Calculated properties

Task: estimate the DFT (r2SCAN) result for RbNaPtS₂ [Cmc2₁, #36].
Answer: mean atomic volume 24.0 Å³/atom

Q: What does r2SCAN+rVV10 give for LaYP2 [R-3m]?
A: The mean atomic volume is 25.1 Å³/atom.

Q: What does DFT (r2SCAN) give for BiZnVO₅ [P2₁/c, #14]?
A: The mean atomic volume is 13.9 Å³/atom.

Task: estimate the DFT (r2SCAN) result for Cu₃ZrSe₄ [Amm2, #38].
Answer: mean atomic volume 20.8 Å³/atom

Q: What does DFT (r2SCAN) give for Fe₄NiPd₂Pt₂ [C2/m, #12]?
A: The mean atomic volume is 13.5 Å³/atom.

Q: What does DFT (r2SCAN) give for Y₂AuAl₃ [Cm, #8]?
A: The mean atomic volume is 21.0 Å³/atom.

Task: estimate the DFT (r2SCAN) result for Ta₂PtAl [Immm, #71].
Answer: mean atomic volume 16.2 Å³/atom

Task: estimate the DFT (r2SCAN) result for La2ScAl3 [R-3m].
Answer: mean atomic volume 24.4 Å³/atom

Task: estimate the r2SCAN+rVV10 result for CsZnCrTe₃ [P2₁/m, #11].
Answer: mean atomic volume 32.6 Å³/atom

Q: What does r2SCAN+rVV10 give for RbGeBr3 [Pna21]?
A: The mean atomic volume is 33.9 Å³/atom.
Measurements on it find a volume of 34.80 Å³/atom (diffraction).

Q: What does DFT (r2SCAN) give for Pt₂CuGe₄ [R3̄m, #166]?
A: The mean atomic volume is 17.2 Å³/atom.

Task: estimate the DFT (r2SCAN) result for MnFe [Pmmn, #59].
Answer: mean atomic volume 12.6 Å³/atom

Q: What does DFT (r2SCAN) give for La₅Ag₃ [P6₃/mcm, #193]?
A: The mean atomic volume is 30.9 Å³/atom.

Q: What does DFT (r2SCAN) give for V₄GaAl₄ [I4/mmm, #139]?
A: The mean atomic volume is 14.7 Å³/atom.

Q: What does r2SCAN+rVV10 give for C₅H₅ClN₂ [P2₁/c, #14]?
A: The mean atomic volume is 10.6 Å³/atom.
Experimentally, it has a volume of 11.54 Å³/atom (298 K, diffraction).

Task: estimate the r2SCAN+rVV10 result for Rb2AgICl4 [C2/c].
Answer: mean atomic volume 35.0 Å³/atom